Q: What does DFT (PBEsol) give for Fe1 Na4 O3 (Cc) (-1% uniaxial strain along [001])?
A: The volume is 14.7 Å^3/atom.
As measured, unstrained Fe1 Na4 O3 (Cc) has a volume of 14.99 Å³/atom (diffraction).

Task: estimate the EAM (force field) result for Fe1 Pt3 Zr2 (R-3m).
Answer: volume 16.7 Å^3/atom

Task: estimate the DFT (r2SCAN) result for Al1 Cu1 Ti2 (Cmmm) (+3.6% uniaxial strain along [100]).
Answer: volume 15.2 Å^3/atom

Task: estimate the DFT (PBE) result for Cd1 O2 Zn1 (R3m) (+1% biaxial strain in the (0001) plane).
Answer: volume 14.8 Å^3/atom

Task: estimate the MACE-MPA-0+D3(BJ) (machine-learned potential) result for Al1 Ga7 N8 (Cm) (-0.5% uniaxial strain along [010]).
Answer: volume 11.3 Å^3/atom

Task: estimate the DFT (r2SCAN) result for Ca3Cu8 (Im-3m).
Answer: volume 16.8 Å^3/atom

Q: What does MACE-MPA-0 (machine-learned potential) give for Mg1 O3 Si1 (C2/m) (+3% biaxial strain in the (100) plane)?
A: The volume is 10.7 Å^3/atom.
In the lab, unstrained Mg1 O3 Si1 (Pbca) shows a volume of 10.41 Å³/atom (diffraction).

Task: estimate the WC result for Mg1 O1 (R-3m).
Answer: volume 9.6 Å^3/atom
When Mg1 O1 (Fm-3m) is measured, the volume is 9.31 Å³/atom (296 K, diffraction).

Task: estimate the CHGNet 0.3.0+D3(BJ) (machine-learned potential) result for As1 Cd2 Cl1 (R3m) (remark: doubtful: it relaxed to a cell whose proportions differ from the given one's by over 8%).
Answer: volume 28.1 Å^3/atom

Q: What does DFT (PBE) give for CdHgCo4O8 (F-43m)?
A: The volume is 10.9 Å^3/atom.

Q: What does PET-MAD-S 1.6 (machine-learned potential) give for Pb4 S3 Sn1 Te2 (I4mm) (+1% uniaxial strain along [110])?
A: The volume is 30.2 Å^3/atom.

Q: What does DFT (PBE) give for HfIr3Rh3As4 (Amm2) (-1% biaxial strain in the (100) plane)?
A: The volume is 15.8 Å^3/atom.